RbU(SO4)2 (P63/mmc): calculated and measured properties

Volume. In the lab it is 14.59 Å³/atom (296 K, diffraction). Calculations give 14.43 Å³/atom with r²SCAN+U.